Computed values

Calculations on orthorhombic Zr$_{3}$CN$_{2}$ (#71) with r²SCAN yield a volume of 12 Å3/atom. With r²SCAN, we obtain for orthorhombic MoNBr (#65) (pressure: 6 GPa) a volume of 16 Å3/atom. With optB88-vdW, we obtain for PbSnTe2 (Pmma) (-0.5% biaxial strain in the (001) plane) a volume of 35 Å3/atom. Calculations on tetragonal ordered Sn$_{0.125}$Ge$_{0.125}$Si$_{0.75}$ (#111) (pressure: 6 GPa) with LDA yield a volume of 20 Å3/atom. Calculations on hexagonal Al$_{2}$ScN$_{3}$ (#186) with PBEsol yield a volume of 12 Å3/atom. With PBE, we obtain for monoclinic LiBSe$_{2}$ (#8) (pressure: 20 GPa) a volume of 14 Å3/atom. With r²SCAN, we obtain for tetragonal AuHf$_{2}$ (#139) ((001)-plane biaxial strain: +4.5%) a volume of 21 Å3/atom. As measured, unstrained AuHf2 (I4/mmm) has a volume of 20.19 Å³/atom (diffraction). With PBEsol, we obtain for In3NAsSb (P3m1) (at 1 GPa) a volume of 25 Å3/atom. Calculations on orthorhombic ZrWSe$_{4}$ (#31) with rev-vdW-DF2 yield a volume of 22 Å3/atom. Calculations on Ni3Sn2Bi2 (Cm) (+1% uniaxial strain along [100]) with PBE yield a volume of 20 Å3/atom. Calculations on Si (Ia-3) with PBE yield a volume of 18 Å3/atom. In experiments on it, the volume is 18.26 Å³/atom (diffraction). With PBE+D3(BJ), we obtain for trigonal Bi$_{5}$SbSe$_{6}$ (#156) a volume of 29 Å3/atom. Calculations on monoclinic ordered CdS$_{0.625}$Se$_{0.375}$ (#6) (+0.5% [001] uniaxial strain) with Stillinger-Weber (force field) yield a volume of 26 Å3/atom. Calculations on monoclinic Ge$_{2}$BiSb$_{3}$Te$_{8}$ (#6) ((001)-plane biaxial strain: -0.8%) with rev-vdW-DF2 yield a volume of 31 Å3/atom. Calculations on orthorhombic ordered Zr$_{0.5}$Hf$_{0.5}$Si$_{0.5}$Ge$_{0.5}$ (#47) with PET-OMat-S (machine-learned potential) yield a volume of 19 Å3/atom. Calculations on orthorhombic GeSi$_{5}$ (#51) with Tersoff (force field) yield a volume of 20 Å3/atom. Calculations on orthorhombic ordered Zr$_{0.5}$Ti$_{0.5}$Cu (#38) ((100)-plane biaxial strain: -0.8%) with PBEsol yield a volume of 15 Å3/atom. Calculations on trigonal Pt$_{2}$Co$_{3}$Fe (#156) with EAM (force field) yield a volume of 12 Å3/atom. With PBE, we obtain for InScAl2O6 (P21/c) (+1% biaxial strain in the (001) plane) a volume of 11 Å3/atom. With PET-MAD-S 1.6 (machine-learned potential), we obtain for orthorhombic BaGe (#63) (+1% [100] uniaxial strain) a volume of 33 Å3/atom. Measurements on unstrained BaGe (Cmcm) find a volume of 32.45 Å³/atom (diffraction). Calculations on trigonal LiNa$_{2}$F$_{3}$ (#164) ((0001)-plane biaxial strain: +1%) with RPBE yield a volume of 12 Å3/atom. With PET-OMat-S (machine-learned potential), we obtain for orthorhombic Si$_{2}$GeO$_{6}$ (#21) (pressure: 20 GPa) a volume of 10 Å3/atom. With EAM (force field), we obtain for hexagonal CuAl (#187) (remark: doubtful: it relaxed to a cell whose proportions differ from the given one's by over 8%) a volume of 14 Å3/atom. When CuAl (C2/m) is measured, the volume is 14.03 Å³/atom (diffraction). Calculations on Al2SeS (P-6m2) with PBE+D3(BJ) yield a volume of 23 Å3/atom.